First-principles data

Within Boltzmann equation in r2SCAN+rVV10, with Zr's mass set to 47.9, Ru2ZrSn [Fm-3m] (temperature: 300, mass of: Zr, mass: 47.9) is found to have a mean width of the phonons, as a share of their frequency, at 300 K by the Boltzmann equation in r2SCAN, with one element's mass changed of 0.30 %, a share of the lattice thermal conductivity that is tunnelling between modes at 300 K by the Boltzmann equation in r2SCAN, with one element's mass changed of 0.54 %, a share of the heat-carrying phonons' scattering that is by four-phonon collisions at 300 K by the Boltzmann equation in r2SCAN, with one element's mass changed of 4.8 % and a free path beyond which half of the heat is carried at 300 K by the Boltzmann equation in r2SCAN, with one element's mass changed of 58.4 nm. trifluorosulfonium tetrafluoroborate [P-3] was studied in the Bethe-Salpeter equation for an X-ray absorption spectrum (on r2SCAN's bands), where its cross-section at the first peak of the S K edge by the Bethe-Salpeter equation equals 1.51 Mb. Within Boltzmann equation in PET-MAD, on a structure that the potential relaxed and DFT didn't, Lu13Y6N19 [R-3] (temperature: 300, grain: 50) is found to have a mean lattice thermal conductivity at 300 K by the Boltzmann equation in a learned potential of 11.02 W/(m K), a lattice thermal conductivity in its best direction at 300 K by the Boltzmann equation in a learned potential of 11.30 W/(m K), a lattice thermal conductivity in its worst direction at 300 K by the Boltzmann equation in a learned potential of 10.88 W/(m K), a ratio of the best direction's lattice thermal conductivity to the worst's at 300 K by the Boltzmann equation in a learned potential of 1.04, a mean lattice thermal conductivity with one isotope of each element at 300 K by the Boltzmann equation in a learned potential of 11.02 W/(m K) and a mean width of the phonons, as a share of their frequency, at 300 K by the Boltzmann equation in a learned potential of 1.20 %. Within r2SCAN+rVV10, Tl4SnTe2Se [I4/mcm] is found to have a net moment of 0.00 μB per atom. Within r2SCAN+rVV10, Te2Se4 [P-1] is found to have a density of 5.36 g/cm³, an energy above competing phases of 30 meV/atom and a cohesive energy of 2.62 eV/atom. Within DFT (r2SCAN), low quartz (silica) (temperature: 600) is found to have a lattice thermal conductivity along c at 600 K by the Boltzmann equation in r2SCAN of 4.53 W/(m K). Within DFT (r2SCAN), MgAl2O4 [R-3] is found to have an energy of formation of -3.21 eV per atom. When MgAl2O4 (Fd-3m) is measured, the formation enthalpy is -2299 kJ/mol (298 K, NIST-JANAF thermochemical tables). zinc silicon nitride [I-42d] (temperature: 300, mass of: Si, mass: 72.6) was studied in Boltzmann equation in r2SCAN, with Si's mass set to 72.6, where its mean lattice thermal conductivity at 300 K by the Boltzmann equation in r2SCAN, with one element's mass changed equals 63.61 W/(m K), its lattice thermal conductivity in its best direction at 300 K by the Boltzmann equation in r2SCAN, with one element's mass changed equals 70.07 W/(m K), its lattice thermal conductivity in its worst direction at 300 K by the Boltzmann equation in r2SCAN, with one element's mass changed equals 60.38 W/(m K), its ratio of the best direction's lattice thermal conductivity to the worst's at 300 K by the Boltzmann equation in r2SCAN, with one element's mass changed equals 1.16, its mean lattice thermal conductivity with one isotope of each element at 300 K by the Boltzmann equation in r2SCAN, with one element's mass changed equals 67.91 W/(m K) and its mean width of the phonons, as a share of their frequency, at 300 K by the Boltzmann equation in r2SCAN, with one element's mass changed equals 0.71 %. Within anisotropic Eliashberg theory in r2SCAN, MgMoB4 [P6/mmm] (spin-orbit: if heavy) is found to have a superconducting temperature by anisotropic Eliashberg theory in r2SCAN, with any correction for spin-orbit coupling of 0.2 K. Within DFT (r2SCAN), Cs2Se2S [Pmc21] is found to have a density of 4.04 g/cm³, an energy above competing phases of 0 meV/atom and a cohesive energy of 2.87 eV/atom. Within r2SCAN+rVV10, a (001)-oriented surface of PoSe3 [P21/m] (remark: perhaps lowered by a distortion) is found to have a surface energy of 0.19 J/m². Sr2Ga2O5 [Pbca] was studied in hybrid DFT (HSE06), where its calculated least direct gap equals 4.82 eV. A (10-2)-oriented surface of Ca2OBr2 [P21/m] was studied in DFT (r2SCAN), where its surface energy equals 0.22 J/m². A (100)-oriented surface of RuAsTe [P21/c] was studied in r2SCAN+rVV10, where its work function equals 4.83 eV. Within r2SCAN+U, the (021) surface of Bi2MnTiO6 [Pm] (remark: may be polar) is found to have a surface energy of 0.82 J/m². Within hybrid DFT (HSE06), Li2Ag3ReO6 [C2/m] is found to have a calculated least direct gap of 1.49 eV, a calculated band gap with spin-orbit coupling of 1.47 eV, a density of 6.93 g/cm³ and an energy above competing phases of 79 meV/atom. Within hybrid DFT (HSE06), Mg2Mo3O8 [P63mc] is found to have a calculated least direct gap of 3.04 eV, a calculated band gap with spin-orbit coupling of 3.04 eV and a density of 5.46 g/cm³. Ba2NiO4 [I4/mmm] was studied in r2SCAN, for the best-conducting or the mean polarisation (remark: above a zero of ε1 at 1.53 eV that is too damped to count), where its energy of the lowest plasmon for the best-conducting or the mean polarisation equals 2.28 eV. Within r2SCAN+rVV10, a (10-14)-oriented surface of CaCo2GeO6 [R-3] (NSP calculation) is found to have a surface energy of 1.97 J/m². Within DFT-PBEsol, the (112) surface of Cs7Ag4 [C2/m] is found to have a work function of 2.39 eV. Within DFT (r2SCAN), a (112)-oriented surface of Pd5Ag2Au5 [P-4m2] is found to have a surface energy of 1.30 J/m². A (11-23)-oriented surface of GaSi3Se [P-3m1] was studied in r2SCAN+rVV10, where its surface energy equals 1.33 J/m². Within r2SCAN with the gap of HSE06, with independent particles, ZnAs2Cl2 [R-3m] is found to have a film's extinction coefficient k at 193 nm of 1.41 and a film's refractive index n at 193 nm of 2.12. A (10-1)-oriented surface of Sc9Ti4N14 [P-1] was studied in DFT (r2SCAN), where its surface energy equals 1.55 J/m². Within DFT (r2SCAN), a (001)-oriented surface of Tc2GaAlGeSi [P4mm] (remark: may be polar) is found to have a surface energy of 1.86 J/m². Within DFT (r2SCAN), WRhPd [Imm2] is found to have a net moment of 0.00 μB per atom. Within Meep, on r2SCAN+rVV10 with the gap of G₀W₀@r2SCAN, Li3Pb2Lu3Te8 [R-3m] (gap: G0W0, wavelength: 248, period: 100, width: 30, height: 150) is found to have a wire-grid extinction ratio at 248 nm of 40.0 dB and a wire-grid transmittance at 248 nm of 42 %. Within hybrid DFT (HSE06), Li8Mn8Ga9SbTe24 [I-4m2] is found to have a calculated least direct gap of 1.32 eV, a density of 4.67 g/cm³ and an energy above competing phases of 22 meV/atom. Sr6ZrO8 [Fm-3m] was studied in DFT (r2SCAN), where its energy of formation equals -3.17 eV per atom. ThMgSbN [P4/nmm] (temperature: 300) was studied in DFT (r2SCAN), where its lattice thermal conductivity along c at 300 K by the Boltzmann equation in r2SCAN equals 2.80 W/(m K). Mg6GeSb [P4/nmm] was studied in vdW-DF-cx, where its net moment equals 0.00 μB per atom. Within r2SCAN+rVV10, AgSbTe [C2/c] is found to have a volume of 28.2 Å³ per atom.